Computed values

Formula & Symmetry & System & lab value & Method & Remark & Result \\
\hline
LaIrNi & P-6m2 & - & - & HSE06 & - & calculated band gap 0.00 eV \\
monoclinic NPY10 & P2/m, No. 10 & ε_biax = +2% in the (001) plane & - & r²SCAN & - & density of states within about 0.4 eV of the Fermi level 1.250 states/eV per atom; energy relative to the unstrained cell 8.733 meV/atom; mean in-plane stress, positive in tension 2.199 GPa \\
trigonal CsF6HfTl & P312, No. 149 & - & - & PET-MAD-S 1.6 (machine-learned potential) & - & lowest optical phonon at the zone centre (negative if imaginary) -41.87 cm⁻¹ \\
orthorhombic MgRh2Y2 & Immm, No. 71 & external pressure of 1.5 GPa & - & HSE06 & - & volume 20.4 Å³/atom \\
orthorhombic PTa & Cmcm, No. 63 & - & - & PBEsol & - & density of states within about 0.2 eV of the Fermi level 0.465 states/eV per atom; mean Fermi velocity 4.589 10⁵ m/s \\
tetragonal O6SrTa2 & P4/mmm, No. 123 & - & O6SrTa2 (Pnma): volume = 13.12 Å³/atom (diffraction) & MS0 & - & volume 13.7 Å³/atom \\
FePt4 & C2/m & - & - & r²SCAN & - & net magnetic moment 0.81 μB/atom \\
hexagonal Si5Zr3 & P-62m, No. 189 & - & - & LDA & - & density of states within about 0.2 eV of the Fermi level 0.528 states/eV per atom \\
rhombohedral Al2PSb & R3m, No. 160 & - & - & PBEsol & - & lowest optical phonon at the zone centre (negative if imaginary) 69.22 cm⁻¹; mean lattice thermal conductivity at 300 K 29.05 W/(m K); lattice thermal conductivity across the c axis at 300 K 32.08 W/(m K); lattice thermal conductivity along the c axis at 300 K 22.99 W/(m K); mean lattice thermal conductivity at 300 K with a single isotope of each element 29.55 W/(m K) \\
cubic AuCuGaMg & F-43m, No. 216 & - & - & HSE06 & - & density of states within about 0.2 eV of the Fermi level 0.176 states/eV per atom; mean Fermi velocity 15.73 10⁵ m/s; shear modulus (Hill average) 23.55 GPa; Young's modulus (Hill average) 65.31 GPa; elastic constant C11 104.7 GPa; elastic constant C12 91.47 GPa \\
B20 GeRu & - & ε_[001] = -3%, uniaxial & unstrained GeRu (B20 cubic, P213): band gap = 0.15 eV (ceramic, electrical resistivity) & HSE06 & doubtful & calculated band gap 0.40 eV \\
trigonal Hg2SeTe3Zn2 & P3m1, No. 156 & ε_biax = -0.8% in the (10-10) plane & - & Stillinger-Weber (force field) & - & volume 29.3 Å³/atom \\